First-principles data

## Al₂PAs (space group R3m, rhombohedral), +0.75% equibiaxial strain in (112̄0)
DFT (PBEsol) results
minimum optical phonon frequency ω_min at the Γ point (imaginary modes negative): 86.78 cm-1

## Mn₂KRb₂O₄ (space group Cmcm, orthorhombic)
r2SCAN meta-GGA results
net magnetic moment μ: 0.8 μ_B/atom

## WSTe (space group P-3m1)
r2SCAN meta-GGA results
remark: doubtful: it includes the strain energy of another functional's geometry
formation energy from the elements: -0.4 eV/atom

## NbTiHfN₃ (space group P3m1, trigonal)
DFT-LDA results
formation energy from the elements: -1.9 eV/atom

## SnGeSb₄Te₈, freestanding sheet, uniaxial strain ε_yy = +0.8%, y in-plane and ⊥ shortest lattice vector
DFT (PBE) results
remark: doubtful: the k-points may have missed a band edge, or a crossing of bands
ionisation energy: 5.1 eV

## Mo₃Ti (space group R3̄m, rhombohedral)
DFT (PBE) results
atomic volume: 16 Å3/atom

## InGa6As7 (space group R3m), at 4 GPa
DFT (PBEsol) results
atomic volume: 22 Å3/atom

## beta-SiC, ε_[110] = +3.6%, uniaxial
non-SCC DFTB (tight binding) results
atomic volume: 11 Å3/atom
experimental value: unstrained SiC (F-43m): volume 10.35 Å³/atom (diffraction)

## BiInK₂I₆ (space group Fm3̄m, cubic)
PET-OMAD-S (machine-learned potential) results
remark: without LO-TO splitting
highest-frequency Γ mode without LO–TO splitting: 105 cm-1

## Li₂CuF₃ (space group I4/mmm, tetragonal)
PET-MAD-S 1.6 (machine-learned potential) results
remark: doubtful: it relaxed to a cell whose proportions differ from the given one's by over 8%; without LO-TO splitting
highest-frequency Γ mode without LO–TO splitting: 470 cm-1

## MoWS₄, freestanding sheet, strained +0.75% along both in-plane axes
GLLB-SC results
calculated E_g (direct): 2.420 eV

## Pt2HgCoO4 (space group P2/m)
r2SCAN meta-GGA results
remark: doubtful: it includes the strain energy of another functional's geometry
formation energy from the elements: -0.5 eV/atom

## Ni₄Pt₃Fe₅ (space group Pm, monoclinic), +2.4% equibiaxial strain in (001)
DFT (PBEsol) results
maximum distance from Fe to its first-shell neighbors: 2.733 Å
strain perpendicular to the (001) plane: -1.677 %

## Pt₄Ru (space group I4/mmm, tetragonal), -1.5% equibiaxial strain in (001)
DFT (PBE) results
strain perpendicular to the (001) plane: 1.699 %

## 15R-ZnS (space group R3m)
PET-MAD-S 1.6 (machine-learned potential) results
relative energy E_rel vs. the P63mc (form 1) polymorph: 0.06 meV per atom

## Ti2N2O (space group Cmc21)
DFT (PBEsol) results
remark: doubtful
direction-averaged hole mass m_h (harmonic mean): 1.907 m_0

## NiCo₂Fe₂ (space group R3m, rhombohedral)
r2SCAN meta-GGA results
remark: doubtful: it includes the strain energy of another functional's geometry
formation energy from the elements: 0.0 eV/atom

## PtZrSe₂Te₂, freestanding sheet
r2SCAN meta-GGA results
remark: doubtful
ionisation energy: 5.0 eV

## InYN₂ (space group P4/nmm, tetragonal), ε_[110] = -0.8%, uniaxial
DFT (PBE) results
total energy per atom referenced to zero strain: 0.629 meV per atom
uniaxial stress (tension positive): -1.720 GPa

## Cu₁₁Ag₃Co₂ (space group P3m1, trigonal)
MACE-MPA-0 (machine-learned potential) results
remark: without LO-TO splitting
highest-frequency Γ mode without LO–TO splitting: 234 cm-1

## Zr₃HfS₈ (space group C2/m, monoclinic)
r2SCAN meta-GGA results
average nearest-neighbor distance at the 4-coordinate S site: 2.711 Å

## CsRb2Ni2F9 (space group P63/mmc)
PBE+U results
lattice parameter along the a axis: 6.213 Å
cell parameter along the c axis: 14.72 Å

## SnHfSi₂O₈ (space group I4̄m2, tetragonal)
MACE-MPA-0 (machine-learned potential) results
second-order elastic constant C44: 85.28 GPa

## YTaN2F2 (space group P-4m2)
rev-vdW-DF2 results
CBM effective mass: 0.74 m_0